{"formula": "MgSiO3", "sg": "R3c", "xc": "PBEsol", "second-order elastic constant C33 [GPa]": 380.6, "second-order elastic constant C44 [GPa]": 139.6, "Hill-averaged Poisson ratio": 0.236, "aggregate compressional wave velocity V_P [km/s]": 10.40, "S-wave velocity of the polycrystalline material [km/s]": 6.108, "Debye temperature (elastic) [K]": 990.9, "expt.": "MgSiO3 (Pbca): Poisson's ratio 0.215 (295 K, Voigt-Reuss-Hill average of measured elastic constants); MgSiO3 (bridgmanite, Pnma): longitudinal speed of sound 10.94 km/s; MgSiO3 (enstatite, Pbca): Debye temperature 731 K (from elastic constants, from room-temperature mean sound velocity); MgSiO3 (perovskite, Pnma): transverse speed of sound 6.49 km/s (298 K, ultrasonic)"}